DFT results

According to WC, K2PdC2 [P-3m1] (-2.25% biaxial strain in the (10-10) plane, other dimensions held) (remark: doubtful) has a hole effective mass m_h* harmonically averaged over directions of 0.655 mₑ.

Experiment gives AlGaO3 (alloy, R-3c) a band gap of 6.45 eV (film, XPS energy-loss onset). According to GW (G0W0 from PBE), AlGaO₃ [No. 8] has a computed direct gap E_g,dir of 5.819 eV.

According to LDA, Pb₂NbTiO₆ [No. 107] (remark: doubtful) has a volume per atom of 12.4 Å3/atom.

At the PBEsol level, LaRu2Cd2B [P4/mmm] shows a bulk modulus of 136 GPa.

According to PBEsol+SOC, an atomically thin sheet of WSeS (tungsten sulfoselenide) (uniaxial ε = +2.25% along the shortest lattice translation) (remark: doubtful) has an E_vac − E_VBM of 5.10 eV.

According to PBE, Fe₃NiAsP [No. 26] has a volume per atom of 11.8 Å3/atom.

Experiment gives unstrained YNbO4 (C2/c) a volume of 12.22 Å³/atom (diffraction). At the MACE-MPA-0 (machine-learned potential) level, YNbO4 [I-4m2] (+1% uniaxial strain along [110]) shows a volume per atom of 15.4 Å3/atom.

At the PBEsol level, V₂SnSiO₈ [No. 44] shows a highest spin moment of any atom of 1.099 μ_B.

According to PBEsol, Ti₃Mo₃Co₇ [No. 160] (remark: doubtful: it includes the strain energy of another functional's geometry) has an enthalpy of formation of -0.26 eV per atom.

At the HSE06@PBE level, ordered Ge₀.₁₂₅Si₀.₈₇₅ [No. 25] (under 2 GPa) shows a computed energy band gap of 1.03 eV.

According to HSE06@PBE, YGa₂AlN₄ [No. 111] has a computed energy band gap of 2.51 eV.

At the GFN1-xTB (tight binding) level, GeSi₅ [No. 51] (remark: without LO-TO splitting) shows a highest optical phonon frequency at Γ of 441 1/cm.

At the PBE level, TiAl (titanium aluminide) [No. 166] shows a density of states N(E) averaged over approximately E_F ± 0.2 eV of 1.127 states/eV per atom and an average Fermi velocity of 2.854 10⁵ m/s.

According to PBE, willemite-II Si3N4 [I-43d] (-3% biaxial strain in the (111) plane) has an E_strained − E_unstrained of 33.96 meV per atom and a half-trace of the in-plane stress tensor (compression negative) of -19.20 GPa.

At the PBE level, Pd₃Ge [No. 221] shows a volumetric mass density of 10.71 g/cc, a mean nearest-neighbour (NN) spacing of 2.780 Å, a cell parameter a of 3.931 Å and an average of the 12 shortest interatomic distances from the Ge site of 2.780 Å.

According to PET-OMAD-S (machine-learned potential), HfVB2 [Pmn21] has an arithmetic mean of the Voigt and Reuss shear moduli of 169.9 GPa and a VRH-averaged elastic modulus E of 401.8 GPa.

According to PBE+D3(BJ), Mg₆S₅Se [No. 156] has an enthalpy of formation of -1.46 eV per atom.

According to PBEsol, HfSi₃C₄ [No. 156] has a computed direct gap E_g,dir of 1.299 eV.

At the PBEsol level, Rb3Ca2Cl7 [I4/mmm] shows a hole effective mass m_h* harmonically averaged over directions of 2.106 mₑ.

According to PET-OMat-S (machine-learned potential), an atomically thin sheet of NbS₂ (niobium disulfide) has an enthalpy of formation of -0.99 eV per atom.

According to SevenNet-l3i5 (machine-learned potential), Ge₂ZrTiO₆ [No. 25] has a volume per atom of 14.3 Å3/atom.

In the lab, Mn2Au (tetragonal I4/mmm) shows an ordered moment of 4 μB (for Mn, neutron powder diffraction). According to LDA, Mn₂Au [No. 63] has a density of states N(E) averaged over approximately E_F ± 0.4 eV of 1.270 states/eV per atom and a highest spin moment of any atom of 2.746 μ_B.

According to r2SCAN+D3(BJ), ordered Ba₀.₅Ca₀.₅O [No. 187] has an enthalpy of formation of -2.84 eV per atom.

At the GFN1-xTB (tight binding) level, Al₃P₂As [No. 156] shows a volume per atom of 21.5 Å3/atom.